DFT results

Calculations on SiGe5 (space group P21) with DFT (LDA) yield a volume of 19.4 Å³ per atom.
Calculations on Sr2HfRuO6 (space group P4/mcc) with HSEsol yield a calculated band gap of 0.00 eV.
Calculations on Pt3Nb5Si8 (space group Pm) with PET-OMAD-S (machine-learned potential) yield an energy of formation of -0.56 eV per atom.
With mBJ, we obtain for LiBiZr2O6 (space group P4/mmm) (remark: doubtful) a hole mass (harmonic mean over directions) of 1.984 m_e.
Calculations on Mo4Se5S3 (space group Cm) (-0.5% uniaxial deformation along [010]) with GFN1-xTB (tight binding) yield a hole mass (harmonic mean over directions) of 1.280 m_e, an energy relative to the unstrained cell of 0.184 meV/atom and a uniaxial stress, positive in tension of -0.623 GPa.
Measurements on unstrained MoCo2B4 (Immm) find a volume of 8.34 Å³/atom (diffraction). Calculations on MoCo2B4 (space group Immm) (+3% biaxial strain in the (010) plane) with vdW-DF-cx yield a volume of 8.5 Å³ per atom.
With DFT-PBEsol, we obtain for AgCuCl2 (space group P-4m2) (at p = 2 GPa) a volume of 20.6 Å³ per atom.
With DFT-PBEsol, we obtain for Ruddlesden-Popper ZrSr2O4 (space group I4/mmm) (-1.6% uniaxial deformation along [001]) a hole mass (harmonic mean over directions) of 1.501 m_e, an energy relative to the unstrained cell of 2.667 meV/atom and a uniaxial stress, positive in tension of -3.443 GPa.
Calculations on SiGe11 (space group P3m1) with DFT-PBEsol yield an energy of formation of 0.03 eV per atom.
Calculations on a free-standing 2D crystal of indium monoselenide (InSe) (in-plane strain: -0.5%, biaxial) with DFT-PBE yield an energy relative to the unstrained cell of 0.618 meV/atom and a mean in-plane stress, positive in tension of -0.331 N/m.
Calculations on Al3As2Sb (space group I-4m2) (-1.5% uniaxial deformation along [001]) with AM05 yield a hole mass (harmonic mean over directions) of 0.211 m_e, an energy relative to the unstrained cell of 1.115 meV/atom and a uniaxial stress, positive in tension of -0.917 GPa.
With DFT-PBE, we obtain for MoHfN2 (space group P-3m1) (-0.8% (11-20) biaxial strain) a volume of 10.9 Å³ per atom.
Calculations on Fe2BiAlO6 (space group R3) (-3% uniaxial deformation along [0001]) with DFT-PBEsol yield a volume of 10.7 Å³ per atom.
Experimentally, GaTe (C2/m) has a volume of 29.94 Å³/atom (diffraction). Calculations on hexagonal gallium telluride with r2SCAN+D3(BJ)-ATM yield a volume of 30.7 Å³ per atom.
With PET-OMAD-S (machine-learned potential), we obtain for MgPt6Li (space group P4/mmm) (remark: without LO-TO splitting) a top optical phonon of 360 cm⁻¹.
Calculations on Ni5Pt3CoFe3 (space group Pmmm) ([001]–[100] shear strain: +2.25%) with DFT-PBEsol yield a net moment of 1.25 μB per atom.
Calculations on Ca2CoNi2Ge2 (space group Pmma) with DFT-PBE yield an energy of formation of -0.44 eV per atom.
When unstrained HfN (Fm-3m) is measured, the volume is 11.53 Å³/atom (diffraction). Calculations on rock-salt hafnium nitride (+2.4% (111) biaxial strain) with PET-OMat-S (machine-learned potential) yield a volume of 12.0 Å³ per atom.
Calculations on ZnCdCa (space group Ima2) (+1.5% (001) biaxial strain) with DFT-PBE yield a calculated band gap of 0.00 eV.
With DFT-PBE, we obtain for Y2SSe2 (space group P-6m2) a hole mass (harmonic mean over directions) of 0.296 m_e.
With DFT-PBE, we obtain for quartz (silica) (space group P3221) (at p = 8 GPa) (remark: doubtful) a hole mass (harmonic mean over directions) of 4.427 m_e.
Calculations on ZnSnO2 (space group P4mm) (at p = 1.5 GPa) with SevenNet-l3i5+D3(BJ) (machine-learned potential) yield a volume of 15.5 Å³ per atom.
Calculations on HgCdSSe (space group P3m1) with PW91 (remark: without LO-TO splitting) yield a top optical phonon of 243 cm⁻¹.
Calculations on NiCuSrAs2 (space group I-4m2) (+1.5% (110) biaxial strain) with DFT-PBEsol yield a volume of 17.9 Å³ per atom.